Relaxed structures from a DFT study of Te on Se's site in As2Se3 (P21/c)

They can include metastable forms and reference structures, such as a clean host or a free molecule. Learned potentials proposed many of the starting structures, and made any amorphous part.

A periodic cell (As24Se35Te, charge -2), relaxed in r2SCAN+rVV10 with forces of up to 0.13 eV/Å left:
60
Lattice="0 9.9959 0 0.1042 0 12.0943 12.9675 0 0.0064" pbc="T T T"
As 7.985 6.747 0.115
As 3.782 6.795 0.133
As 12.34 6.814 0.098
Se 0.074 8.839 1.149
Se 4.406 8.818 1.232
Se 8.649 8.797 1.179
Se 1.988 1.997 1.506
Se 6.357 1.998 1.521
Se 10.637 2.025 1.492
Se 2.22 5.899 1.797
Se 10.834 5.892 1.804
Se 6.5 5.861 1.886
As 1.641 8.003 2.795
As 10.227 8.007 2.826
As 5.942 7.973 2.917
As 0.582 3 3.238
As 9.184 3.108 3.175
As 5.009 3.075 3.252
Se 12.898 0.896 4.237
Se 4.44 0.894 4.303
Se 8.746 0.87 4.355
Te 0.089 6.853 4.594
Se 4.538 6.997 4.634
Se 8.845 7.036 4.571
Se 6.619 3.832 4.82
Se 10.752 3.857 4.823
Se 2.174 3.745 4.903
As 11.358 1.779 5.925
As 2.869 1.694 5.95
As 7.216 1.68 5.989
As 1.633 8.272 6.237
As 6.042 8.253 6.184
As 10.159 8.403 6.166
Se 6.599 6.136 7.313
Se 2.319 6.232 7.281
Se 10.808 6.259 7.279
Se 4.229 3.001 7.535
Se 8.584 3.043 7.544
Se 12.837 3.015 7.489
Se 8.553 9.207 7.698
Se 0.094 9.12 7.908
Se 4.51 9.107 7.89
As 3.937 6.994 8.918
As 12.41 6.98 8.889
As 8.15 6.864 8.952
As 11.448 2.025 9.223
As 2.835 1.999 9.277
As 7.17 2.084 9.264
Se 2.241 4.109 10.286
Se 10.902 4.13 10.265
Se 6.577 4.184 10.312
Se 2.496 8.012 10.618
Se 6.746 7.985 10.619
Se 11.033 8.028 10.61
Se 4.398 1.197 10.935
Se 8.718 1.235 10.911
Se 13.022 1.203 10.887
As 0.702 3.224 11.98
As 5.077 3.224 12.025
As 9.382 3.264 11.998

A periodic cell (As24Se35Te, charge +2), relaxed in HSE06:
60
Lattice="0 9.9959 0 0.1042 0 12.0943 12.9675 0 0.0064" pbc="T T T"
As 3.732 6.673 0.037
As 12.412 6.688 0.145
As 8.037 6.744 0.178
Se 0.224 8.73 1.144
Se 8.69 8.815 1.13
Se 10.601 2.033 1.448
Se 3.9 8.72 1.432
Se 1.927 2.003 1.459
Se 6.287 1.971 1.468
Se 2.248 5.684 1.682
Se 10.843 5.972 1.84
Se 6.438 5.998 1.855
As 1.868 7.841 2.63
As 10.273 8.11 2.794
As 5.858 8.059 2.888
As 0.552 2.995 3.193
As 4.876 2.964 3.175
As 9.196 3.014 3.16
Se 4.306 0.885 4.236
Se 8.62 0.933 4.21
Se 12.92 0.921 4.228
Se 4.613 7.034 4.649
Se 8.869 7.17 4.552
Se 2.133 3.774 4.839
Se 6.424 3.783 4.826
Se 10.741 3.802 4.831
Te 12.835 6.846 5.055
As 2.771 1.76 5.92
As 7.101 1.782 5.91
As 11.43 1.805 5.922
As 10.165 8.47 6.139
As 5.997 8.282 6.232
As 1.712 8.318 6.292
Se 11.227 6.412 7.03
Se 2.383 6.226 7.229
Se 6.589 6.186 7.211
Se 4.167 2.953 7.521
Se 8.488 2.99 7.5
Se 12.823 3.022 7.507
Se 4.468 9.08 7.924
Se 8.721 9.049 7.962
Se 0.351 9.213 8.055
As 3.971 6.936 8.882
As 8.114 6.911 8.898
As 12.758 7.092 8.962
As 7.128 1.975 9.232
As 11.425 2.029 9.233
As 2.792 1.969 9.26
Se 2.227 4.062 10.286
Se 6.531 4.055 10.263
Se 10.858 4.119 10.25
Se 2.477 7.906 10.571
Se 6.766 7.913 10.634
Se 11.204 7.941 10.598
Se 4.37 1.181 10.907
Se 8.716 1.201 10.866
Se 12.97 1.209 10.894
As 9.325 3.235 11.928
As 0.659 3.227 11.95
As 5.028 3.198 11.964

A periodic cell (As24Se35Te, charge +1, net moment 1 μB), relaxed in HSE06:
60
Lattice="0 9.9959 0 0.1042 0 12.0943 12.9675 0 0.0064" pbc="T T T"
As 3.771 6.727 0.132
As 8.069 6.742 0.181
As 12.382 6.739 0.152
Se 0.073 8.785 1.184
Se 8.682 8.802 1.192
Se 4.294 8.776 1.257
Se 1.952 2.048 1.451
Se 6.285 2.039 1.456
Se 10.604 2.05 1.459
Se 2.222 5.864 1.789
Se 6.521 5.941 1.87
Se 10.861 5.964 1.873
As 1.657 7.962 2.77
As 5.944 8.041 2.868
As 10.277 8.084 2.85
As 0.568 3.024 3.193
As 4.891 3.026 3.184
As 9.207 3.031 3.182
Se 4.31 0.927 4.194
Se 8.626 0.938 4.192
Se 12.945 0.927 4.203
Te 0.084 6.915 4.65
Se 4.566 7.06 4.605
Se 8.915 7.088 4.602
Se 2.142 3.79 4.845
Se 6.451 3.799 4.841
Se 10.776 3.801 4.845
As 2.792 1.751 5.898
As 7.103 1.767 5.889
As 11.432 1.766 5.9
As 5.968 8.252 6.204
As 10.283 8.297 6.214
As 1.664 8.266 6.281
Se 6.586 6.198 7.248
Se 10.962 6.238 7.247
Se 2.333 6.21 7.266
Se 4.176 2.95 7.502
Se 8.497 2.963 7.488
Se 12.827 2.966 7.497
Se 4.459 9.079 7.911
Se 8.743 9.066 7.916
Se 0.145 9.09 7.97
As 3.913 6.971 8.915
As 8.156 6.956 8.895
As 12.532 6.978 8.932
As 2.8 1.956 9.239
As 7.126 1.971 9.233
As 11.443 1.98 9.236
Se 2.224 4.056 10.24
Se 6.547 4.065 10.245
Se 10.861 4.077 10.243
Se 2.489 7.933 10.64
Se 11.105 7.934 10.644
Se 6.788 7.925 10.655
Se 4.387 1.193 10.888
Se 8.714 1.2 10.87
Se 13.013 1.208 10.889
As 0.681 3.246 11.929
As 5.013 3.234 11.935
As 9.33 3.237 11.933

A periodic cell (As24Se35Te), relaxed in HSE06 with forces of up to 0.10 eV/Å left:
60
Lattice="0 9.9959 0 0.1042 0 12.0943 12.9675 0 0.0064" pbc="T T T"
As 3.84 6.752 0.119
As 8.126 6.756 0.143
As 12.445 6.765 0.135
Se 0.139 8.821 1.115
Se 4.475 8.794 1.161
Se 8.765 8.8 1.172
Se 1.894 2.055 1.484
Se 6.222 2.053 1.478
Se 10.541 2.057 1.48
Se 2.299 5.943 1.802
Se 6.612 5.943 1.854
Se 10.931 5.968 1.855
As 1.694 8.04 2.772
As 6.021 8.043 2.845
As 10.354 8.08 2.841
As 0.507 3.045 3.214
As 4.831 3.041 3.203
As 9.148 3.044 3.203
Se 4.258 0.932 4.192
Se 8.567 0.942 4.199
Se 12.892 0.933 4.205
Te 0.156 6.903 4.563
Se 4.626 7.057 4.568
Se 8.987 7.074 4.576
Se 2.069 3.777 4.89
Se 6.39 3.804 4.869
Se 10.704 3.796 4.88
As 2.748 1.733 5.906
As 7.05 1.764 5.902
As 11.378 1.756 5.906
As 6.026 8.231 6.182
As 10.355 8.248 6.216
As 1.687 8.228 6.255
Se 6.68 6.187 7.211
Se 11.008 6.198 7.247
Se 2.381 6.19 7.25
Se 4.12 2.938 7.523
Se 8.437 2.946 7.521
Se 12.762 2.942 7.523
Se 4.519 9.06 7.889
Se 8.818 9.057 7.909
Se 0.182 9.064 7.953
As 8.229 6.95 8.887
As 3.965 6.957 8.896
As 12.563 6.951 8.922
As 7.056 1.951 9.249
As 2.737 1.949 9.252
As 11.375 1.958 9.253
Se 2.152 4.05 10.247
Se 6.471 4.049 10.247
Se 10.787 4.058 10.246
Se 2.561 7.944 10.607
Se 6.849 7.944 10.614
Se 11.151 7.942 10.622
Se 4.299 1.198 10.923
Se 8.618 1.199 10.92
Se 12.94 1.21 10.921
As 9.266 3.242 11.949
As 0.627 3.248 11.952
As 4.947 3.243 11.952

A periodic cell (As24Se35Te, charge -1, net moment 1 μB), relaxed in HSE06:
60
Lattice="0 9.9959 0 0.1042 0 12.0943 12.9675 0 0.0064" pbc="T T T"
As 12.379 6.75 0.113
As 3.837 6.762 0.111
As 8.13 6.754 0.144
Se 0.122 8.791 1.108
Se 4.477 8.792 1.175
Se 8.753 8.795 1.188
Se 6.239 2.038 1.489
Se 1.894 2.056 1.487
Se 10.587 2.067 1.493
Se 2.289 5.92 1.779
Se 6.609 5.928 1.847
Se 10.891 5.919 1.865
As 1.67 8.008 2.764
As 6.035 8.031 2.846
As 10.332 8.041 2.859
As 0.5 3.041 3.222
As 4.859 3.021 3.226
As 9.205 3.069 3.217
Se 4.262 0.917 4.214
Se 12.89 0.913 4.235
Se 8.66 0.913 4.288
Te 0.131 6.87 4.56
Se 4.646 7.045 4.573
Se 8.971 7.064 4.6
Se 10.756 3.835 4.845
Se 2.071 3.778 4.886
Se 6.429 3.764 4.883
As 2.733 1.728 5.913
As 7.104 1.716 5.929
As 11.377 1.732 5.923
As 6.054 8.233 6.171
As 1.643 8.276 6.225
As 10.36 8.295 6.201
Se 2.34 6.233 7.242
Se 6.697 6.19 7.22
Se 10.968 6.173 7.276
Se 4.115 2.939 7.52
Se 8.465 2.957 7.534
Se 12.787 2.967 7.502
Se 0.104 9.099 7.868
Se 4.532 9.067 7.87
Se 8.812 9.078 7.879
As 12.51 6.938 8.909
As 3.946 6.971 8.874
As 8.254 6.951 8.887
As 11.399 2.018 9.235
As 2.736 1.957 9.257
As 7.09 1.979 9.271
Se 10.833 4.128 10.239
Se 2.174 4.063 10.257
Se 6.488 4.075 10.269
Se 6.855 7.939 10.612
Se 11.114 7.949 10.611
Se 2.561 7.957 10.6
Se 4.31 1.195 10.916
Se 8.655 1.228 10.932
Se 12.947 1.229 10.908
As 4.967 3.229 11.962
As 0.638 3.258 11.955
As 9.335 3.267 11.972

A periodic cell (As24Se35Te, charge -2), relaxed in HSE06 with forces of up to 0.13 eV/Å left:
60
Lattice="0 9.9959 0 0.1042 0 12.0943 12.9675 0 0.0064" pbc="T T T"
As 7.921 6.697 0.102
As 3.79 6.762 0.12
As 12.349 6.804 0.098
Se 8.608 8.741 1.138
Se 0.062 8.821 1.142
Se 4.386 8.767 1.235
Se 1.974 2.021 1.479
Se 6.413 2.023 1.472
Se 10.641 2.056 1.466
Se 2.193 5.93 1.758
Se 10.858 5.947 1.813
Se 6.465 5.824 1.899
As 1.621 8.005 2.788
As 10.203 8.041 2.796
As 5.889 7.919 2.929
As 0.627 3.02 3.232
As 5.091 3.052 3.228
As 9.195 3.054 3.172
Se 8.743 0.916 4.249
Se 12.928 0.93 4.218
Se 4.566 0.883 4.355
Se 8.855 7.067 4.542
Te 0.07 6.887 4.584
Se 4.479 6.975 4.631
Se 6.656 3.848 4.789
Se 10.765 3.832 4.827
Se 2.228 3.719 4.876
As 2.933 1.677 5.916
As 11.395 1.794 5.899
As 7.25 1.693 5.959
As 10.104 8.436 6.146
As 1.642 8.225 6.24
As 5.978 8.258 6.156
Se 10.783 6.346 7.215
Se 6.53 6.131 7.298
Se 2.313 6.202 7.279
Se 4.244 2.956 7.528
Se 12.829 2.986 7.477
Se 8.614 3.06 7.48
Se 8.416 9.252 7.571
Se 0.117 9.094 7.916
Se 4.47 9.084 7.868
As 8.055 6.848 8.915
As 3.944 6.967 8.893
As 12.379 6.999 8.858
As 11.462 1.998 9.215
As 7.23 2.099 9.201
As 2.88 1.971 9.265
Se 2.261 4.055 10.283
Se 10.913 4.085 10.255
Se 6.638 4.181 10.264
Se 6.678 7.899 10.612
Se 2.519 7.954 10.607
Se 11.029 7.977 10.613
Se 4.446 1.199 10.909
Se 8.747 1.236 10.865
Se 13.042 1.2 10.857
As 0.71 3.212 11.95
As 9.378 3.252 11.949
As 5.142 3.222 11.982

A periodic cell (As24Se35Te, charge -3, net moment 1 μB), relaxed in HSE06:
60
Lattice="0 9.9959 0 0.1042 0 12.0943 12.9675 0 0.0064" pbc="T T T"
As 7.932 6.739 0.103
As 3.741 6.767 0.112
As 12.304 6.783 0.099
Se 0.022 8.802 1.152
Se 4.359 8.769 1.232
Se 8.606 8.766 1.178
Se 2 2.022 1.472
Se 6.42 2.028 1.468
Se 10.677 2.042 1.47
Se 2.168 5.894 1.765
Se 10.812 5.907 1.82
Se 6.454 5.814 1.86
As 1.581 7.973 2.79
As 10.191 8.011 2.828
As 5.87 7.903 2.907
As 0.661 3.03 3.229
As 5.093 3.063 3.219
As 9.252 3.057 3.18
Se 8.794 0.886 4.311
Se 12.987 0.898 4.266
Se 4.585 0.85 4.408
Te 0.04 6.871 4.595
Se 4.463 6.967 4.615
Se 8.841 7.038 4.568
Se 2.27 3.727 4.841
Se 6.658 3.826 4.782
Se 10.822 3.825 4.801
As 2.943 1.663 5.929
As 11.441 1.748 5.907
As 7.251 1.675 5.963
As 5.927 8.285 6.136
As 10.117 8.415 6.147
As 1.597 8.275 6.23
Se 2.258 6.217 7.288
Se 6.495 6.158 7.297
Se 10.777 6.29 7.254
Se 4.257 2.986 7.514
Se 12.872 3.008 7.458
Se 8.624 3.057 7.477
Se 8.431 9.199 7.61
Se 4.405 9.093 7.819
Se 13.008 9.122 7.858
As 8.041 6.872 8.9
As 3.883 6.954 8.89
As 12.361 6.966 8.867
As 7.243 2.102 9.199
As 11.503 2.055 9.2
As 2.892 2.02 9.253
Se 2.293 4.109 10.283
Se 10.947 4.141 10.253
Se 6.648 4.184 10.265
Se 6.675 7.926 10.611
Se 2.475 7.963 10.609
Se 11.008 7.965 10.614
Se 0.104 1.228 10.836
Se 8.775 1.24 10.849
Se 4.46 1.218 10.888
As 0.747 3.229 11.956
As 5.153 3.228 11.986
As 9.427 3.242 11.961

A periodic cell (As24Se35Te, charge +2), relaxed in DD-RSH-CAM:
60
Lattice="0 9.9959 0 0.1042 0 12.0943 12.9675 0 0.0064" pbc="T T T"
As 3.733 6.675 0.04
As 12.41 6.69 0.145
As 8.037 6.745 0.178
Se 0.223 8.73 1.145
Se 8.69 8.815 1.131
Se 10.6 2.031 1.447
Se 3.897 8.722 1.437
Se 1.925 2.001 1.458
Se 6.285 1.97 1.468
Se 2.245 5.682 1.679
Se 10.843 5.973 1.84
Se 6.437 6 1.855
As 1.863 7.836 2.631
As 10.272 8.111 2.794
As 5.856 8.06 2.89
As 0.553 2.995 3.192
As 4.877 2.964 3.174
As 9.197 3.014 3.158
Se 4.306 0.887 4.237
Se 8.621 0.936 4.21
Se 12.92 0.923 4.228
Se 8.87 7.17 4.553
Se 4.613 7.034 4.651
Se 2.133 3.774 4.838
Se 6.424 3.784 4.824
Se 10.742 3.803 4.829
Te 12.836 6.844 5.055
As 2.771 1.761 5.919
As 7.1 1.784 5.909
As 11.43 1.807 5.921
As 10.168 8.469 6.14
As 5.998 8.28 6.234
As 1.715 8.32 6.294
Se 11.227 6.411 7.032
Se 2.383 6.228 7.23
Se 6.588 6.184 7.213
Se 4.165 2.954 7.521
Se 8.487 2.992 7.5
Se 12.822 3.024 7.507
Se 4.469 9.079 7.925
Se 8.721 9.047 7.961
Se 0.352 9.212 8.057
As 3.97 6.935 8.883
As 8.113 6.911 8.898
As 12.757 7.091 8.962
As 7.129 1.975 9.231
As 11.426 2.029 9.233
As 2.794 1.969 9.259
Se 2.226 4.061 10.285
Se 6.531 4.053 10.263
Se 10.858 4.117 10.25
Se 2.48 7.908 10.573
Se 6.767 7.913 10.634
Se 11.203 7.942 10.597
Se 4.371 1.179 10.906
Se 8.717 1.199 10.864
Se 12.971 1.207 10.893
As 0.659 3.224 11.949
As 9.325 3.233 11.926
As 5.028 3.196 11.963

A periodic cell (As24Se35Te, charge +1, net moment 1 μB), relaxed in DD-RSH-CAM:
60
Lattice="0 9.9959 0 0.1042 0 12.0943 12.9675 0 0.0064" pbc="T T T"
As 3.772 6.729 0.133
As 8.068 6.744 0.181
As 12.381 6.742 0.153
Se 0.074 8.787 1.183
Se 8.681 8.803 1.194
Se 4.298 8.777 1.256
Se 1.951 2.047 1.45
Se 6.284 2.038 1.455
Se 10.603 2.048 1.458
Se 2.223 5.868 1.789
Se 6.521 5.943 1.87
Se 10.859 5.966 1.872
As 1.657 7.964 2.771
As 5.942 8.041 2.868
As 10.276 8.084 2.852
As 0.569 3.024 3.193
As 4.892 3.026 3.183
As 9.208 3.032 3.181
Se 4.31 0.928 4.194
Se 8.626 0.94 4.192
Se 12.945 0.929 4.203
Te 0.082 6.908 4.646
Se 4.568 7.059 4.606
Se 8.916 7.087 4.603
Se 2.143 3.791 4.843
Se 6.452 3.801 4.84
Se 10.775 3.801 4.845
As 2.792 1.752 5.896
As 7.103 1.768 5.888
As 11.432 1.767 5.899
As 5.968 8.25 6.205
As 10.283 8.292 6.217
As 1.664 8.264 6.282
Se 6.585 6.197 7.249
Se 2.332 6.21 7.268
Se 10.959 6.235 7.252
Se 4.175 2.951 7.501
Se 8.496 2.964 7.488
Se 12.826 2.966 7.496
Se 4.459 9.078 7.91
Se 8.743 9.063 7.916
Se 0.145 9.089 7.971
As 3.912 6.971 8.916
As 8.154 6.955 8.898
As 12.529 6.978 8.934
As 2.801 1.955 9.238
As 7.127 1.97 9.233
As 11.445 1.98 9.236
Se 2.224 4.055 10.24
Se 6.547 4.063 10.245
Se 10.861 4.075 10.243
Se 2.491 7.934 10.641
Se 11.105 7.937 10.646
Se 6.788 7.927 10.655
Se 4.388 1.192 10.886
Se 8.716 1.199 10.868
Se 13.015 1.207 10.887
As 0.681 3.245 11.928
As 5.012 3.233 11.934
As 9.33 3.236 11.931

A periodic cell (As24Se35Te), relaxed in DD-RSH-CAM:
60
Lattice="0 9.9959 0 0.1042 0 12.0943 12.9675 0 0.0064" pbc="T T T"
As 3.841 6.755 0.12
As 8.126 6.758 0.144
As 12.445 6.767 0.136
Se 0.139 8.822 1.116
Se 4.475 8.795 1.162
Se 8.765 8.801 1.173
Se 1.893 2.053 1.484
Se 6.221 2.052 1.477
Se 10.54 2.055 1.479
Se 2.3 5.946 1.802
Se 6.612 5.945 1.855
Se 10.931 5.97 1.854
As 1.694 8.042 2.772
As 6.02 8.044 2.846
As 10.353 8.081 2.841
As 0.508 3.046 3.213
As 4.832 3.041 3.202
As 9.149 3.045 3.202
Se 4.258 0.933 4.192
Se 8.566 0.944 4.199
Se 12.892 0.935 4.205
Te 0.154 6.896 4.564
Se 4.627 7.055 4.568
Se 8.988 7.073 4.576
Se 2.069 3.778 4.889
Se 6.39 3.805 4.867
Se 10.704 3.797 4.879
As 2.748 1.734 5.905
As 7.05 1.766 5.901
As 11.377 1.758 5.905
As 6.026 8.229 6.183
As 10.355 8.246 6.217
As 1.689 8.228 6.257
Se 6.679 6.185 7.213
Se 11.007 6.197 7.249
Se 2.381 6.19 7.252
Se 4.118 2.939 7.523
Se 8.435 2.948 7.521
Se 12.76 2.943 7.523
Se 4.519 9.059 7.889
Se 8.818 9.055 7.909
Se 0.184 9.062 7.954
As 8.228 6.949 8.888
As 3.965 6.957 8.897
As 12.562 6.951 8.923
As 7.057 1.95 9.248
As 2.738 1.948 9.251
As 11.376 1.958 9.253
Se 2.151 4.048 10.246
Se 6.47 4.047 10.247
Se 10.787 4.057 10.246
Se 2.563 7.946 10.607
Se 6.85 7.946 10.614
Se 11.152 7.944 10.623
Se 4.299 1.197 10.922
Se 8.619 1.197 10.919
Se 12.941 1.209 10.92
As 9.266 3.24 11.948
As 0.627 3.246 11.951
As 4.946 3.241 11.951

A periodic cell (As24Se35Te, charge -1, net moment 1 μB), relaxed in DD-RSH-CAM:
60
Lattice="0 9.9959 0 0.1042 0 12.0943 12.9675 0 0.0064" pbc="T T T"
As 3.838 6.764 0.112
As 8.129 6.756 0.145
As 12.38 6.753 0.113
Se 0.123 8.793 1.109
Se 4.476 8.793 1.176
Se 8.752 8.796 1.19
Se 6.238 2.037 1.488
Se 1.893 2.055 1.487
Se 10.584 2.066 1.494
Se 2.29 5.922 1.778
Se 6.609 5.93 1.848
Se 10.891 5.922 1.863
As 1.67 8.009 2.763
As 6.034 8.032 2.847
As 10.331 8.042 2.859
As 0.502 3.043 3.221
As 4.86 3.022 3.225
As 9.205 3.07 3.217
Se 4.263 0.919 4.214
Se 12.89 0.916 4.236
Se 8.658 0.916 4.286
Te 0.13 6.865 4.56
Se 4.648 7.043 4.574
Se 8.972 7.063 4.6
Se 10.757 3.835 4.845
Se 2.071 3.779 4.886
Se 6.43 3.766 4.882
As 2.733 1.73 5.912
As 7.103 1.719 5.928
As 11.377 1.736 5.922
As 6.054 8.232 6.172
As 1.644 8.274 6.228
As 10.36 8.291 6.203
Se 2.341 6.232 7.244
Se 6.697 6.189 7.221
Se 10.966 6.173 7.277
Se 4.113 2.941 7.519
Se 8.463 2.958 7.533
Se 12.785 2.969 7.502
Se 0.106 9.097 7.871
Se 4.532 9.066 7.87
Se 8.811 9.075 7.878
As 8.252 6.949 8.888
As 12.51 6.938 8.909
As 3.946 6.971 8.875
As 11.4 2.017 9.235
As 2.738 1.956 9.256
As 7.091 1.979 9.271
Se 10.832 4.125 10.241
Se 2.173 4.061 10.256
Se 6.488 4.074 10.269
Se 6.855 7.941 10.612
Se 2.562 7.958 10.6
Se 11.116 7.951 10.611
Se 4.31 1.194 10.915
Se 8.656 1.227 10.93
Se 12.948 1.228 10.907
As 4.967 3.227 11.961
As 0.638 3.256 11.954
As 9.333 3.264 11.971

A periodic cell (As24Se35Te, charge -2), relaxed in DD-RSH-CAM with forces of up to 0.11 eV/Å left:
60
Lattice="0 9.9959 0 0.1042 0 12.0943 12.9675 0 0.0064" pbc="T T T"
As 7.925 6.704 0.102
As 3.788 6.765 0.119
As 12.348 6.809 0.099
Se 8.608 8.746 1.142
Se 0.061 8.825 1.142
Se 4.383 8.769 1.237
Se 1.975 2.019 1.479
Se 6.408 2.022 1.474
Se 10.639 2.054 1.468
Se 2.193 5.934 1.758
Se 10.854 5.95 1.81
Se 6.466 5.83 1.893
As 1.618 8.007 2.787
As 10.202 8.041 2.798
As 5.887 7.921 2.929
As 0.631 3.02 3.231
As 5.09 3.056 3.228
As 9.197 3.058 3.172
Se 12.929 0.932 4.218
Se 8.745 0.919 4.254
Se 4.565 0.886 4.354
Se 8.856 7.067 4.543
Te 0.069 6.879 4.585
Se 4.481 6.973 4.63
Se 6.659 3.848 4.787
Se 10.766 3.833 4.825
Se 2.229 3.72 4.875
As 2.933 1.678 5.915
As 11.396 1.795 5.897
As 7.246 1.697 5.955
As 10.105 8.431 6.15
As 1.642 8.225 6.243
As 5.977 8.254 6.158
Se 10.781 6.341 7.221
Se 6.526 6.13 7.296
Se 2.313 6.201 7.28
Se 4.243 2.957 7.527
Se 12.829 2.989 7.475
Se 8.613 3.058 7.48
Se 8.418 9.24 7.581
Se 0.116 9.093 7.917
Se 4.468 9.08 7.867
As 8.055 6.851 8.911
As 3.941 6.964 8.895
As 12.378 6.998 8.86
As 11.466 1.998 9.213
As 7.231 2.097 9.202
As 2.881 1.971 9.264
Se 2.262 4.053 10.283
Se 10.914 4.083 10.255
Se 6.636 4.176 10.265
Se 6.683 7.904 10.61
Se 2.519 7.956 10.606
Se 11.029 7.98 10.612
Se 4.446 1.196 10.907
Se 8.748 1.235 10.864
Se 13.044 1.198 10.855
As 0.711 3.208 11.949
As 9.38 3.249 11.949
As 5.139 3.218 11.98

A periodic cell (As24Se35Te, charge -3, net moment 1 μB), relaxed in DD-RSH-CAM:
60
Lattice="0 9.9959 0 0.1042 0 12.0943 12.9675 0 0.0064" pbc="T T T"
As 7.934 6.742 0.105
As 3.74 6.769 0.112
As 12.305 6.787 0.1
Se 0.022 8.805 1.153
Se 4.358 8.771 1.233
Se 8.606 8.768 1.18
Se 2 2.021 1.472
Se 6.418 2.026 1.468
Se 10.675 2.041 1.471
Se 2.168 5.896 1.764
Se 10.811 5.91 1.818
Se 6.455 5.819 1.858
As 1.579 7.974 2.79
As 10.191 8.012 2.828
As 5.867 7.905 2.907
As 0.664 3.032 3.229
As 5.093 3.064 3.219
As 9.253 3.059 3.18
Se 8.795 0.889 4.313
Se 12.988 0.9 4.267
Se 4.585 0.855 4.405
Te 13.006 6.864 4.603
Se 4.464 6.966 4.615
Se 8.843 7.037 4.568
Se 2.271 3.729 4.84
Se 6.66 3.826 4.781
Se 10.823 3.825 4.801
As 2.943 1.666 5.928
As 11.441 1.75 5.906
As 7.25 1.679 5.96
As 5.926 8.282 6.137
As 10.117 8.411 6.15
As 1.597 8.274 6.233
Se 2.258 6.216 7.289
Se 6.494 6.159 7.296
Se 10.776 6.288 7.256
Se 4.255 2.988 7.513
Se 12.871 3.01 7.457
Se 8.623 3.057 7.477
Se 8.431 9.191 7.614
Se 4.403 9.091 7.817
Se 13.009 9.118 7.861
As 8.041 6.872 8.899
As 3.881 6.952 8.891
As 12.359 6.965 8.868
As 7.245 2.1 9.199
As 11.506 2.054 9.199
As 2.893 2.02 9.252
Se 2.293 4.107 10.283
Se 10.947 4.138 10.254
Se 6.647 4.179 10.267
Se 6.677 7.928 10.61
Se 2.476 7.964 10.608
Se 11.009 7.966 10.615
Se 0.105 1.226 10.834
Se 8.776 1.239 10.848
Se 4.46 1.215 10.885
As 0.748 3.227 11.954
As 5.151 3.225 11.984
As 9.427 3.24 11.961
